Compound, Space group, Case, Functional, Remark, "Calculated smallest direct band-gap energy Eg,dir [eV]", expt.
Na2SrGeS4, R3c, geometry: r2SCAN, G0W0@r2SCAN, -, 4.68, "band gap 3.8 eV (powder, optical absorption edge)"
γ-Ag2WO4, Fd-3m, -, HSE06+D3, D3 may have made this false, 3.35, "band gap 3.21 eV (powder, diffuse reflectance)"
CsCl-type ammonium chloride, P-43m, -, revTPSS, -, 5.31, -
Y2Mo4O15, P21/c, -, LDA, -, 3.40, -
ferberite (FeWO4), P2/c, on the r2SCAN+U structure, TASK, -, 0.26, -
orthorhombic zinc monoarsenide, -, geometry: r2SCAN, G0W0@HSE06, -, 1.45, -
orthorhombic cesium lead tribromide, -, -, r2SCANh, -, 2.87, -
cesium tin triiodide, Pnma, r2SCAN+rVV10 optimized structure, G0W0@r2SCAN, it relaxed far from the starting structure, 1.53, -